First-principles data

DFT (PBEsol) predicts that Mo2IrO6 [P-3m1] (remark: not the ground state) has a heat of formation of -1.28 eV atom⁻¹.

HSE06 hybrid DFT predicts that scandium arsenide [P6_3/mmc] has a heat of formation of -1.54 eV atom⁻¹. Experiment gives ScAs (Fm-3m) a formation enthalpy of -268 kJ/mol (298 K, thermochemical tables).

r²SCAN+rVV10 gives ZnBi2O4 [C2/m] (remark: doubtful: it relaxed to a cell whose proportions differ from the given one's by over 8%) a heat of formation of -1.27 eV atom⁻¹.

DFT-LDA gives rock salt dipotassium disulfide (remark: doubtful: it includes the strain energy of another functional's geometry) a heat of formation of -0.35 eV atom⁻¹. When K2S2 (P-62m) is measured, the formation enthalpy is -432.2 kJ/mol (298 K).

r²SCAN+rVV10 predicts that SnSb2O6 [C2/c] has a heat of formation of -1.58 eV atom⁻¹.

HSE06 hybrid DFT predicts that Mg4BC [P-3m1] (P-3m1-type order, 100% pairs of dissimilar atoms) (remark: doubtful: it includes the strain energy of another functional's geometry) has a heat of formation of 0.10 eV atom⁻¹.

r2SCAN meta-GGA predicts that Rh3Ag2Cu2 [I4mm] has a heat of formation of 0.13 eV atom⁻¹.

HSE06 hybrid DFT predicts that CaPtGa6 [P4/mmm] (remark: doubtful: it includes the strain energy of another functional's geometry) has a heat of formation of -0.52 eV atom⁻¹.

DFT-LDA predicts that C3H9IPb [P2_1/m] (remark: doubtful: it includes the strain energy of another functional's geometry) has a heat of formation of -0.14 eV atom⁻¹.

PET-OMat-S (machine-learned potential) predicts that Y3SiN [Cmcm] has a heat of formation of -1.02 eV atom⁻¹.

DFT (PBEsol) predicts that Co4CP [Fddd] has a heat of formation of -0.19 eV atom⁻¹.

r2SCAN meta-GGA predicts that B4N2PAs [P3m1] has a heat of formation of -0.10 eV atom⁻¹.

RPA@r²SCAN gives SrNiPdGe [P-6m2] a heat of formation of -0.52 eV atom⁻¹.

PET-OMAD-S+D3(BJ) (machine-learned potential) gives InGa3S4 [R3m] a heat of formation of -0.68 eV atom⁻¹.

HSE06 hybrid DFT predicts that BaAu2Si [R3m] has a heat of formation of -0.37 eV atom⁻¹.

MACE-MPA-0 (machine-learned potential) predicts that Ca4As2ClI [R3m] (R3m-type order, 10% pairs of dissimilar atoms) has a heat of formation of -1.33 eV atom⁻¹.

r²SCAN+D3(BJ) predicts that C22H24Se4 [P-1] has a heat of formation of -0.04 eV atom⁻¹.

BEEF-vdW gives TlGaSSe [P6_3mc] a heat of formation of -0.33 eV atom⁻¹.

OFR2 gives La2PtPd [Pmc2_1] (remark: doubtful: it includes the strain energy of another functional's geometry) a heat of formation of -1.02 eV atom⁻¹.

DFT (PBEsol) gives LaZnGe2 [P2_1/m] a heat of formation of -0.59 eV atom⁻¹.

mBEEF gives Ta4OsFe3 [P4/mmm] (remark: doubtful: it includes the strain energy of another functional's geometry) a heat of formation of -0.23 eV atom⁻¹.

OFR2 predicts that Cr5Te6Se2 [C2/m] (remark: doubtful: it includes the strain energy of another functional's geometry) has a heat of formation of -0.40 eV atom⁻¹.

HSE06 hybrid DFT gives Ti6AlGa2N3 [C2/c] (remark: doubtful: it includes the strain energy of another functional's geometry) a heat of formation of -1.23 eV atom⁻¹.

GAM predicts that MnCo3 [R-3m] has a heat of formation of 0.06 eV atom⁻¹.